First-principles data

Compound & Space group & System & Theory & Remark & Result & experiment \\
\hline
MnCr$_2$SiSe$_6$ & R3 & (0001) in-plane biaxial strain of -2% & GGA-PBEsol & - & atomic volume 18.9 Å^3/atom & - \\
FrKNaSb & P$\bar{3}$m1 & - & PET-MAD-S 1.6+D3(BJ) (machine-learned potential) & - & G$_{Hill}$ 9.76 GPa; aggregate Young's modulus Y (VRH) 22.75 GPa; elastic constant C$_{11}$ 28.39 GPa; elastic constant C$_{12}$ 7.28 GPa; elastic constant C$_{13}$ 2.75 GPa; elastic constant C$_{33}$ 21.55 GPa & - \\
Y4AuAsSe2 & P2/m & +1.6% uniaxial strain along [010], other dimensions held & r²SCAN & - & mean nearest-neighbour distance 2.905 angstrom; shortest Au–X distance (X in the first shell) 2.896 angstrom; longest Au bond length in the first coordination shell 2.914 angstrom & - \\
TaMoCo5Ni & P4/mmm & - & PBEsol+SOC & - & total magnetic moment per atom 0.13 μ_B/atom & - \\
LuNiSb & F$\bar{4}$3m & at the lattice parameters of ScNiSb & r²SCAN & - & maximum site-projected spin moment 0.000 μB & - \\
Mg$_2$AlTaO$_6$ & R3 & - & r²SCAN & - & mass per unit volume 5.835 g/cm3; mean nearest-neighbour distance 1.929 angstrom; cell length a 5.063 angstrom; lattice constant c 13.56 angstrom; Al-site bond length averaged over the 6 nearest neighbours 1.934 angstrom & - \\
CH$_4$N$_2$S & P2$_1$/c & - & r²SCAN+D4 & - & atomic volume 11.6 Å^3/atom & volume = 11.88 Å³/atom (diffraction) \\
LiYbO2 & R-3m & - & r²SCAN & 4f levels left out & theoretical minimum direct energy gap 5.876 eV & - \\
GeSi6C & Amm2 & +1.5% uniaxial strain along [001], other dimensions held & r²SCAN & - & mean nearest-neighbour distance 2.156 angstrom; shortest Ge–X distance (X in the first shell) 2.304 angstrom; longest Ge bond length in the first coordination shell 2.377 angstrom & - \\
HfZr$_4$CN$_4$ & R3m & +1% uniaxial strain parallel to [1$\bar{1}$00] & r²SCAN & - & cell length a 3.277 angstrom; lattice constant c 39.71 angstrom; mass per unit volume 8.300 g/cm3; mean nearest-neighbour distance 2.277 angstrom; shortest Zr–X distance (X in the first shell) 2.278 angstrom; longest Zr bond length in the first coordination shell 2.389 angstrom & - \\
MgZn2-type PuOs$_2$ & - & - & MACE-MPA-0 (machine-learned potential) & - & formation energy per atom -0.19 eV/atom & - \\
HgZn$_4$S$_3$Se$_2$ & Imm2 & (100) in-plane biaxial strain of -1.2% & PET-OMat-S (machine-learned potential) & - & E(ε) − E(0) 2.315 meV/atom; mean in-plane normal stress in the tension-positive convention -1.370 GPa & - \\
Ni3AuIn2 & P6/mmm & -2.4% biaxial strain in the (0001) plane & PET-OMat-S (machine-learned potential) & - & atomic volume 16.7 Å^3/atom & - \\
BeHg$_3$TeS$_3$ & Amm2 & - & GGA-PBEsol & - & formation energy per atom -0.28 eV/atom & - \\
HfCrNb2C4 & C2/m & - & MACE-MPA-0 (machine-learned potential) & without LO-TO splitting & highest Γ-point phonon frequency 676 cm⁻¹ & - \\
Zn$_3$Bi$_2$ & P$\bar{3}$m1 & - & MACE-MPA-0 (machine-learned potential) & - & formation energy per atom 0.12 eV/atom & - \\
Re4CrSi3 & I4/mcm & - & r²SCAN & - & atomic volume 13.1 Å^3/atom & - \\
TiCu2Al & P63/mmc & -1.5% biaxial strain in the (0001) plane & HSE & - & theoretical band-gap energy 0.00 eV & - \\
Y$_2$CuAgO$_4$ & P$\bar{6}$m2 & - & B3PW91 & - & theoretical minimum direct energy gap 4.407 eV & - \\
MnB$_4$ & Pnnm & - & vdW-DF2 & - & density of states within about 0.2 eV of the Fermi energy 0.174 states/eV per atom; degree of spin polarisation around E$_F$ -24.74 %; maximum site-projected spin moment 0.540 μB & - \\
SnReS$_2$Se$_2$ & Pm & pressure: 4 GPa & rVV10 & - & density of states within about 0.2 eV of the Fermi energy 0.634 states/eV per atom & - \\
LaZnAl & P6$_3$mc & - & r²SCAN & - & atomic volume 23.9 Å^3/atom & - \\
fcc Ar & - & - & r²SCAN+D3(BJ) & - & CBM effective mass 0.57 m0 & electron mass = 0.45 m_e (solid, from Wannier series of methyl iodide impurity, impurity absorption spectra) \\
21R-SiC & - & pressure: 8 GPa & PET-MAD-S 1.6 (machine-learned potential) & - & atomic volume 10.0 Å^3/atom & SiC (P3m1) at ambient pressure: volume = 10.34 Å³/atom (diffraction) \\
Ag$_2$B$_2$SSe$_3$ & P1 & P1-ordered, unlike-pair fraction 50% & HSE & - & atomic volume 18.2 Å^3/atom & - \\
Nb2CSe2 & R-3m & on the lattice of Nb2CS2 & rev-vdW-DF2 & - & density of states within about 0.2 eV of the Fermi energy 0.241 states/eV per atom & - \\
C$_8$H$_{12}$O$_4$ & P$\bar{1}$ & pressure: 4 GPa & DD-r²SCANH & - & theoretical minimum direct energy gap 6.960 eV & - \\
NiCu & Pm$\bar{3}$m & - & SCAN+rVV10 & - & atomic volume 10.7 Å^3/atom & - \\
BaRuPtO$_6$ & P312 & - & r²SCAN & - & total magnetic moment per atom 0.22 μ_B/atom & - \\
Y2AuCd & Fm-3m & - & r²SCAN & - & lowest zone-centre optic mode frequency (negative when imaginary) 43.43 cm⁻¹ & - \\
Ba7AlBi2O2 & I4/mmm & - & MACE-MPA-0 (machine-learned potential) & - & elastic constant C$_{44}$ 13.46 GPa; Poisson's ratio ν$_H$ in the Hill approximation 0.277; polycrystalline P-wave velocity 3.114 km s⁻¹; speed of sound (shear waves, polycrystal) 1.728 km s⁻¹; Debye temperature from elastic constants 173.6 K & - \\
InGa$_6$Sb$_7$ & R3 & - & HSE & - & theoretical minimum direct energy gap 0.631 eV; direction-averaged hole mass m$_h$ (harmonic mean) 0.074 m0 & - \\